We ran DFT-PBEsol on GaBP2 [R3m] (-3% biaxial strain in the (0001) plane) and found that its strain energy is 22.72 meV atom⁻¹ and its mean biaxial stress (tension positive) is -7.825 GPa.

When Cr₃CuZn₄ [Im-3m, no. 229] is calculated with DFT (LDA), the total magnetic moment per atom is 0.0 μB per atom.

We ran DFT-PBEsol on Na₃LiAl₄O₈ [C2, no. 5] (in the unit cell of LiCu₃Al₄O₈) and found that its avg. NN distance r_NN is 1.822 Å and its mean bond length between the Na site and its 2 nearest neighbours is 2.114 Å.

When sodium peroxide [Immm, no. 71] (ε_biax = -3.6% in the (010) plane, all other strains zero) is calculated with HSE06@PBE, the calculated min. direct gap is 4.167 eV.

We ran PET-OMat-S (machine-learned potential) on ordered Cd₀.₅Zn₀.₅S [R3m, no. 160] (ε_biax = -1.5% in the (10-10) plane, all other strains zero) and found that its strain energy is 4.727 meV atom⁻¹ and its mean biaxial stress (tension positive) is -2.250 GPa.

We ran DFT-PBEsol on V₅HfCN₅ [P3m1, no. 156] and found that its volume is 9 Å3/atom.

In experiments on NaBr (Fm-3m) at ambient pressure, the band gap is 7.7 eV (single crystal). When NaCl-type sodium bromide (pressurized to 8 GPa) is calculated with DFT-HSE06, the calculated bandgap energy is 6.1 eV.

We ran DFT-r2SCAN on CoHf₂O₅ [Cmcm, no. 63] and found that its total magnetic moment per atom is 0.4 μB per atom.

When a nanosheet of CaCdCl₄ (-1.5% in-plane uniaxial strain perpendicular to the shortest lattice vector) is calculated with DFT-HSE06, the calculated bandgap energy is 5.5 eV.

We ran PBE+U on In₂Fe₄O₉ [Pbam, no. 55] and found that its a-axis lattice constant is 8.461 Å, its unit cell dimension b is 8.620 Å and its c lattice constant is 6.378 Å.

We ran DFT (LDA) on WVSe₄ [Cmmm, no. 65] (remark: doubtful: it includes the strain energy of another functional's geometry) and found that its enthalpy of formation is -0.3 eV atom⁻¹.

When titania [P3₁21, no. 152] ([1-100] axis strained by +1.6%, remaining dimensions unchanged) is calculated with Buckingham (force field), the strain energy is 1.526 meV atom⁻¹ and the uniaxial normal stress (compression negative) is 1.426 GPa.

When a nanosheet of ZrTiP₂Cl₂ (in-plane strain: +1%, biaxial) is calculated with DFT (LDA) (remark: doubtful), the density of states within about 0.2 eV of the Fermi energy is 0.120 states/eV per atom.

When a nanosheet of ordered Cd₀.₅Zn₀.₅Br₂ (in the unit cell of CdZnCl₄) is calculated with DFT-PBE, the avg. NN distance r_NN is 2.655 Å, the thickness t measured between outermost atomic centres is 3.283 Å and the mean bond length between the Br site and its 3 nearest neighbours is 2.694 Å.

We ran DFT-PBEsol on a nanosheet of gallium(II) selenide (in the unit cell of GaS) (remark: doubtful) and found that its calculated bandgap energy is 2.1 eV.

We ran TPSS on TiAu [Pm-3m, no. 221] (in the unit cell of TiFe) and found that its total magnetic moment per atom is 0.0 μB per atom.

When Mg₁₆Sc₆Co₇ [Fm-3m, no. 225] is calculated with DFT-PBE, the enthalpy of formation is 0.0 eV atom⁻¹.

Experiment gives K2MoO4 (C2/m) a static permittivity of 6.37 (at room temperature, by microwave dielectric resonance, on a polycrystal). We ran DFT-PBEsol on dipotassium molybdate [Fd-3m, no. 227] and found that its static dielectric constant ε_0 is 6.

When ordered SnTe₁.₅Se₀.₅ [R-3m, no. 166] is calculated with DFT-PBEsol, the G_H is 9.29 GPa, the Hill-averaged Young's modulus is 25.17 GPa, the stiffness matrix element C11 is 48.46 GPa, the stiffness matrix element C12 is 34.95 GPa, the stiffness matrix element C13 is 15.05 GPa and the stiffness matrix element C33 is 39.51 GPa.

When K₅LiSe₃ [P-62m, no. 189] is calculated with DFT (LDA) (remark: doubtful: it includes the strain energy of another functional's geometry), the enthalpy of formation is -1.0 eV atom⁻¹.

When RhIr₃O₈ [Cmmm, no. 65] ((001) biaxial strain, ε = +2%) is calculated with vdW-DF, the density of states within about 0.4 eV of the Fermi energy is 0.550 states/eV per atom, the strain energy is 10.71 meV atom⁻¹ and the mean biaxial stress (tension positive) is 7.387 GPa.

When AgCuAl2Se4 [I-4] is calculated with DFT-PBEsol, the reciprocal of the direction-averaged inverse hole effective mass is 0.346 m0, the G_H is 23.19 GPa, the Hill-averaged Young's modulus is 62.42 GPa, the stiffness matrix element C11 is 87.78 GPa and the stiffness matrix element C12 is 56.97 GPa.

When lead monoxide [Cmc2₁, no. 36] (in the unit cell of SnO) is calculated with rev-vdW-DF2, the avg. NN distance r_NN is 2.271 Å and the mean bond length between the Pb site and its 4 nearest neighbours is 2.362 Å.

When Cu₂Co₃Ni₃ [P4mm, no. 99] is calculated with SevenNet-l3i5 (machine-learned potential), the wavenumber of the lowest-lying optical phonon at the Brillouin zone centre (negative if imaginary) is 139.5 cm⁻¹.

As measured, In0.5Ga0.5N (alloy, wurtzite, P63mc) has a band gap of 1.75 eV (film, 295 K, optical absorption). When ordered In₀.₅Ga₀.₅N [Pmn2₁, no. 31] ([010] axis strained by +2%, remaining dimensions unchanged) is calculated with HSE06@PBE, the calculated bandgap energy is 1.1 eV.

When ScTaH₂ [Pmmm, no. 47] ((001) biaxial strain, ε = +1.5%) is calculated with DFT-PBEsol, the density of states within about 0.2 eV of the Fermi energy is 0.409 states/eV per atom, the average electron speed at the Fermi level is 3.477 10⁵ m/s, the strain energy is 3.275 meV atom⁻¹ and the mean biaxial stress (tension positive) is 2.993 GPa.

We ran DFT-PBEsol on a nanosheet of TaMoS₄ (in the unit cell of TaMoSe₄) and found that its avg. NN distance r_NN is 2.439 Å, its thickness t measured between outermost atomic centres is 3.035 Å and its mean bond length between the S site and its 3 nearest neighbours is 2.452 Å.

We ran PBEsol0 on titanium orthosilicate [P2, no. 3] ((010) biaxial strain, ε = +3%) and found that its calculated bandgap energy is 6.0 eV.

In the lab, GeO2 (P42/mnm) shows a volume of 9.26 Å³/atom (diffraction). When germania [I4₁/amd, no. 141] is calculated with DFT-PBEsol, the volume is 10 Å3/atom.

Experimentally, ZrO2 (P42/nmc) has a volume of 11.13 Å³/atom (diffraction). We ran DFT-PBE on ZrO2 [P42/nmc] and found that its volume is 12 Å3/atom.

We ran DFT-PBE on PbHgS₂ [P3m1, no. 156] and found that its mass per unit volume is 6.238 g/cm³, its avg. NN distance r_NN is 2.664 Å, its a-axis lattice constant is 4.278 Å, its c lattice constant is 7.925 Å and its mean bond length between the Pb site and its 4 nearest neighbours is 2.887 Å.

We ran DFT-PBEsol on K2SnBr6 [P21/c] (-1% biaxial strain in the (001) plane) and found that its average electron effective mass is 0.54 m0.